Simulation summary

CaTa3ON5 (space group Cmcm)
functional: hybrid DFT (HSE06)
calculated lowest direct bandgap: 2.16 eV
bandgap calculated with spin–orbit coupling (SOC): 1.81 eV
density: 9.09 g/cm³
energy relative to competing phases: 66 meV per atom

ZnPt2O5 (space group Pmn21)
functional: hybrid DFT (HSE06)
calculated lowest direct bandgap: 1.91 eV
density: 10.27 g/cm³
energy relative to competing phases: 28 meV per atom

CsLi11B2P2(PO4)4 (space group Imm2)
functional: hybrid DFT (HSE06)
calculated lowest direct bandgap: 0.63 eV
bandgap calculated with spin–orbit coupling (SOC): 0.55 eV

ScNbO4 (space group I41md)
functional: hybrid DFT (HSE06)
calculated lowest direct bandgap: 4.46 eV
density: 4.73 g/cm³
energy relative to competing phases: 36 meV per atom
lab value: ScNbO4 (monoclinic wolframite-type, P2/c): band gap = 4.8 eV (powder, UV-vis diffuse reflectance)